Calculated properties

At the DFT-PBEsol level, BaScSe2 (R-3m, no. 166) shows an atomic volume of 25.7 Å³/atom.
At the DFT-r2SCAN level, In2AlBSb4 (P-42m, no. 111) shows an atomic volume of 28.9 Å³/atom.
According to DFT-r2SCAN, Ba4Si3GeO12 (P1, no. 1) has an atomic volume of 16.3 Å³/atom.
At the DFT-r2SCAN level, Ag2HgSiSe3Te (Cm, no. 8) (biaxial ε∥ = -0.75%, (001) plane) shows an atomic volume of 27.0 Å³/atom.
According to DFT-PBEsol, Zn2Al (Cmmm, no. 65) has an atomic volume of 14.9 Å³/atom.
According to DFT-r2SCAN, In2Al2NAs3 (Amm2) has an atomic volume of 21.8 Å³/atom.
According to DFT-HSE06, Mo6Sn2O (Fm-3m, no. 225) has an atomic volume of 15.3 Å³/atom.
According to DFT (LDA), CaPb2Br6 (R-3m) has an atomic volume of 31.7 Å³/atom.
At the DFT (LDA) level, WPdPt (Cmcm) (+3.6% biaxial strain in the (100) plane) shows an atomic volume of 15.3 Å³/atom.
According to DFT-PBEsol, KCuTe (P63/mmc, no. 194) has an atomic volume of 28.0 Å³/atom. In experiments on it, the volume is 28.57 Å³/atom (diffraction).
According to DFT (LDA), PbSnSSe (P2/m, no. 10) has an atomic volume of 25.1 Å³/atom.
According to DFT-PBEsol, LiSb3O4Cl2 (Amm2) (+3% biaxial strain in the (100) plane) has an atomic volume of 17.0 Å³/atom.
At the DFT-HSE06 level, Sr2BiNbO6 (C2/m, no. 12) shows an atomic volume of 14.7 Å³/atom.
According to SevenNet-l3i5 (machine-learned potential), ScCo2Pb (Fm-3m, no. 225) has an atomic volume of 15.9 Å³/atom.
At the SG4 level, Sr4CdHgAs4 (Cm, no. 8) shows an atomic volume of 28.0 Å³/atom.
At the DFT-PBEsol level, Y3AsTe2 (P-3m1, no. 164) (biaxial ε∥ = +1.5%, (0001) plane) shows an atomic volume of 27.0 Å³/atom.
According to DFT-PBEsol, VB2 (R-3m) has an atomic volume of 8.2 Å³/atom. Experiment gives VB2 (P6/mmm) a volume of 7.82 Å³/atom (diffraction).
At the DFT-r2SCAN level, ordered Mg0.5Hg0.5Te (Pmn21, no. 31) shows an atomic volume of 34.6 Å³/atom.
According to r2SCAN+SOC, HfTi5N6 (P4/mmm, no. 123) has an atomic volume of 9.9 Å³/atom.
According to r2SCAN+D3(BJ)-ATM, A15 Nb3Sn (Pm-3n, no. 223) (under uniaxial strain of -0.8% in the [001] direction) has an atomic volume of 18.4 Å³/atom. When unstrained Nb3Sn (Pm-3n) is measured, the volume is 18.33 Å³/atom (diffraction).
According to r2SCAN+D3(BJ), La2InSi (P4/mmm) has an atomic volume of 27.4 Å³/atom.
At the DFT-PBEsol level, Sc3ZnAl2 (P4/mmm) (-3% biaxial strain in the (110) plane) shows an atomic volume of 17.7 Å³/atom.
At the DFT-PBEsol level, SrGaN (P4/nmm) (-1% uniaxial strain along [100]) shows an atomic volume of 18.1 Å³/atom.
At the rVV10 level, Sn2Ge2SSe3 (Pm, no. 6) shows an atomic volume of 26.2 Å³/atom.